How well do first-principles methods describe MgCu2 (Fd-3m)?

C11. Calculations give 153.4 GPa with DFT (PBEsol), 130 GPa with r2SCAN meta-GGA and 138.9 GPa with PET-OMAD-S (machine-learned potential). In the lab it is 123 GPa and 125 GPa.

C44. Calculations give 60.2 GPa with DFT (PBEsol), 46.7 GPa with r2SCAN meta-GGA and 53.54 GPa with PET-OMAD-S (machine-learned potential). In the lab it is 42.3 GPa.

Melting point. Calculations give 1167 K with DFT (PBEsol). Experiment gives 800 °C, or 1073 K (cooling curves).

Volume. Calculations give 14.71 Å³/atom with PBE0, 13.94 Å³/atom with MS2, 14.57 Å³/atom with PW91, 15.21 Å³/atom with EAM (force field), 13.87 Å³/atom with r2SCAN+D4, 15.12 Å³/atom with B3LYP, 14.57 Å³/atom with DFT (PBE), 14.72 Å³/atom with HSE06 hybrid DFT, 14.36 Å³/atom with r2SCAN0, 13.34 Å³/atom with DFT-LDA, 13.94 Å³/atom with DFT (PBEsol), 14.03 Å³/atom with PET-MAD (a learned potential that was trained on r2SCAN), at its own relaxed structure and not DFT's, 15.08 Å³/atom with RPBE and 14.36 Å³/atom with rev-vdW-DF2. Experiment gives 14.42 Å³/atom (diffraction).

C12. Calculations give 91.3 GPa with r2SCAN meta-GGA, 80.64 GPa with DFT (PBEsol) and 72.54 GPa with PET-OMAD-S (machine-learned potential). Experiment gives 71.7 GPa.